TlInTe (space group C2/m) by GGA-PBEsol => mean density of states in a window of roughly ±0.2 eV centred on EF 0.161 states/eV per atom
Co1 Ga1 Ru1 Ta1 (space group P4̄3m, cubic) by GGA-PBEsol => E_f -0.4 eV atom⁻¹
Y4Rh3Pt (space group P4/mmm) by OFR2 (remark: doubtful: it includes the strain energy of another functional's geometry) => E_f -0.9 eV atom⁻¹
Al5 Ta1 Ti6 (space group Cmmm, orthorhombic) by WC => mean density of states in a window of roughly ±0.4 eV centred on EF 0.897 states/eV per atom
Ag2 Br2 Cl2 Mg1 (space group Cmmm, orthorhombic) by r²SCAN => Debye temperature ΘD from the average sound velocity 174.6 K
Ba1 Cu1 O2 (space group Cmmm, orthorhombic), +1.6% axial strain along [010] at fixed cross-section by PBEsol+DMFT => maximum long-time d-shell magnetic moment in the paramagnetic phase 0.796 μ_B, largest instantaneous d-electron local moment 0.922 μ_B
Lu1 Na1 Te2 (space group P6₃/mmc, hexagonal) by HSE => calculated energy band gap 1.9 eV
P3 Sb1 (space group R3, rhombohedral) by OFR2 => volume 22 Å³/atom
C₄H₁₅B₁₁Br₆Ge (space group P1̄, triclinic) by PBEsol+D3(BJ) => calculated minimum direct band gap 3.711 eV
C8H6F3NO (space group P-1) by HSE06+D3(BJ) => volume 10 Å³/atom [experiment: volume = 10.30 Å³/atom (150 K, diffraction)]
As1 Np1 Te1 (space group P4/nmm, tetragonal), +3% axial strain along [001] at fixed cross-section by r2SCAN+SOC => total magnetic moment per atom 1.2 μB/atom
As4 Zr3 (space group I4̄3d, cubic), uniaxially strained by -0.8% along [001] by HSE => calculated energy band gap 0.0 eV
OCl2 (space group I41/amd), at 1 GPa by r2SCAN+D3(BJ) => calculated energy band gap 1.3 eV
C5H6N4O (space group P21) by HSE06+D3 => volume 9 Å³/atom [experiment: volume = 9.37 Å³/atom (295 K, diffraction)]
Ag2 Cl6 K1 Rb1 (space group P1̄, triclinic), at 2 gigapascals by r²SCAN => volume 25 Å³/atom
Ba2AgSbO6 (space group I4/m), -2.4% uniaxial strain along [001] by r²SCAN => electron band mass 2.03 m0